Computed values

Ba2 Cl2 P1 Tl1 (No. 187) (+4.5% biaxial strain in the (0001) plane) was studied in GW (G0W0 from PBE), where its theoretical smallest direct gap equals 1.175 eV.

Within HSE06+D3, ZrS3 (P21/m) (+6.75% shear strain between [001] and [010]) is found to have a theoretical smallest direct gap of 2.010 eV, a hole mass (harmonic mean over directions) of 0.783 m_e, an energy relative to the unstrained cell of 3.029 meV/atom and a shear stress of 0.643 GPa. Experiment gives unstrained ZrS3 (P21/m) a hole mass of 0.87 m_e (along b, nano-ARPES). Experiment gives unstrained ZrS3 (ZrSe3 type, P21/m) a smallest direct gap of 2.57 eV (single crystal, E perpendicular to b, optical absorption).

Within GW (G0W0 from r²SCAN), PbH$_4$ (lead hydride) (No. 15) (at 1 GPa) is found to have a theoretical smallest direct gap of 6.310 eV.

Mg2CdSn3O6 (Cm) (+6.75% shear strain between [100] and [010]) was studied in HSE06+D3, where its theoretical smallest direct gap equals 2.649 eV, its hole mass (harmonic mean over directions) equals 0.866 m_e, its energy relative to the unstrained cell equals 2.270 meV/atom and its shear stress equals 0.670 GPa.

Within PBEsol0, K$_6$Fe$_2$O$_5$ (potassium iron oxide) (No. 8) is found to have a theoretical smallest direct gap of 3.519 eV and a largest spin moment on one atom of 3.566 μB.

Within HSE06, ordered Ga$_{0.2}$Al$_{0.8}$N (No. 87) (-4.5% uniaxial strain along [100], other dimensions held) is found to have a theoretical smallest direct gap of 5.707 eV, a hole mass (harmonic mean over directions) of 0.584 m_e, an energy relative to the unstrained cell of 31.66 meV/atom and a uniaxial stress, positive in tension of -28.61 GPa.

orthorhombic zinc germanium dinitride (No. 33) was studied in PBEsol, where its theoretical smallest direct gap equals 1.839 eV. As measured, it has a band gap of 3.3 eV (approximate value).

Within PBEsol+D3(BJ), BaGa$_2$In$_2$O$_7$ (barium gallium indium oxide) (No. 155) is found to have a theoretical smallest direct gap of 1.665 eV.

InGaAl5P7 (R3m) (+1% biaxial strain in the (0001) plane) was studied in LDA, where its theoretical smallest direct gap equals 1.245 eV.

Within HSE06+D3, GeCl3 (R-3) (at 1 GPa) is found to have a theoretical smallest direct gap of 4.952 eV and a median energy of the optical transitions of 10.32 eV.

Within HSE06, LiNbO3-type zinc tin trioxide (+1.2% uniaxial strain along [1-100]) is found to have a theoretical smallest direct gap of 3.097 eV, a hole mass (harmonic mean over directions) of 2.601 m_e, an energy relative to the unstrained cell of 1.156 meV/atom and a uniaxial stress, positive in tension of 2.892 GPa. In experiments on unstrained ZnSnO3 (R3c), the band gap is 3.4 eV.

Within HSEsol, NaYSn$_2$O$_6$ (sodium yttrium tin oxide) (No. 123) (on the lattice of NaLaSn2O6) is found to have a theoretical smallest direct gap of 3.717 eV.

Within HSE06+D3, C$_4$H$_4$O$_2$ (No. 4) (+3% biaxial strain in the (001) plane) is found to have a theoretical smallest direct gap of 5.045 eV, an energy relative to the unstrained cell of 0.321 meV/atom and a mean in-plane stress, positive in tension of 0.417 GPa.

Within HSE06, AuAlTiSe4 (I-4) (on the lattice of AgAlTiSe4) is found to have a theoretical smallest direct gap of 1.992 eV and a median energy of the optical transitions of 4.458 eV.

LiNbO2 (P63/mmc) (-3.6% uniaxial strain along [11-20], other dimensions held) was studied in TASK, where its theoretical smallest direct gap equals 1.846 eV.

Within WC, GaAlPAs (Pmm2) (+2.25% biaxial strain in the (100) plane, other dimensions held) is found to have a theoretical smallest direct gap of 1.139 eV.